First-principles data

At the rev-vdW-DF2 level, the point defect Sb_Mo in MoTaTe₄ in P-6m2 (site fraction 1/4) shows a lattice constant a of 3.699 Å, a lattice constant c of 13.62 Å, a mean distance from the doped site to its 6 nearest neighbours of 2.962 Å and a change in volume per atom of 3.115 %.

At the PBE+D3 level, the point defect N_O in rutile-type silica (site fraction 1/16) (remark: doubtful: it includes the strain energy of another functional's geometry) shows a substitution energy of 4.42 eV.

According to rVV10, SnGeBi₄Te₈ in C2/m has a mean spacing of the layers of 14.01 Å.

According to GGA-PBE, the HfZrN₂(11-20) surface in P-6m2 (film thickness 4.7 Å) (remark: doubtful: it includes the strain energy of another functional's geometry) has a surface energy of 2.71 J/m2.

At the HSE06 level, wurtzite cadmium selenide shows a calculated widest gap near the Fermi level of 1.489 eV and a calculated gap between filled and empty levels of 1.489 eV. In the lab, it shows a band gap of 1.74 eV (hexagonal).

At the GGA-PBEsol level, a neutral F vacancy (site 1 of 3) in MnFe3F8 in Cmmm (24-atom cell) (remark: not the ground state) shows a calculated widest gap near the Fermi level of 0.262 eV and a calculated gap between filled and empty levels of 0.000 eV.

According to LDA, Ba₂IrO₄ in I4/mmm has a lattice constant a of 3.962 Å, a lattice constant c of 13.07 Å, a density of 8.597 g/cm³, a mean distance to the nearest neighbour of 2.172 Å and a shortest distance between two atoms of 1.981 Å. When Ba2IrO4 (I4/mmm) is measured, a = 4.03, c = 13.333 Å (K2NiF4-type layered perovskite, tetragonal).

According to LDA, the Nb₂Mo₃(110) surface in C2/m (film thickness 12.7 Å) has a work function of 4.27 eV.